As measured, P (Cmce) has a volume of 19.03 Å³/atom (293 K, diffraction). With rev-vdW-DF2, we obtain for elemental phosphorus (P) [R3̄m, No. 166] a volume per atom of 18.1 Å³/atom.
With vdW-DF-C09, we obtain for FeHgO [C2/m, No. 12] (spins ferromagnetic) a mean density of states in a window of roughly ±0.2 eV centred on EF of 0.591 states/eV per atom, a spin polarization ratio near the Fermi energy of -38.01 % and a maximum local spin moment of 2.650 Bohr magnetons.
Calculations on AgBCdHgSe₄ [I4̄, No. 82] (+3% uniaxial strain along [100], other dimensions held) with PBEsol yield an energy difference ΔE with respect to the unstrained lattice of 4.967 meV/atom and a stress along the uniaxial loading direction (positive for tension) of 2.301 GPa.
With HSE06, we obtain for BaCu₂Se₄Si [I222, No. 23] (+0.8% uniaxial strain along [100]) a longest Ba bond length in the first coordination shell of 3.400 Å and an avg. transverse strain εT of -0.381 %.
With r2SCAN, we obtain for CuGa₂Mg₆ [P6̄2m, No. 189] a mean density of states in a window of roughly ±0.2 eV centred on EF of 0.350 states/eV per atom, a Hill shear modulus of 30.61 GPa, a Young's modulus (Voigt–Reuss–Hill average) of 77.17 GPa, an elastic stiffness c11 of 108.2 GPa, an elastic stiffness c12 of 29.15 GPa and an elastic stiffness c13 of 37.14 GPa.
With MN12-SX, we obtain for BeNa₂P₂Pb [P3m1, No. 156] a calculated energy gap of 1.05 eV.
With SCAN, we obtain for HgInTeI [P3m1] (+0.8% biaxial strain in the (0001) plane) a me* of 0.13 m₀.
With optB86b-vdW, we obtain for CaCu₂Ga [R3̄m, No. 166] a mean density of states in a window of roughly ±0.2 eV centred on EF of 0.433 states/eV per atom and an average band velocity magnitude at EF of 7.167 10⁵ m/s.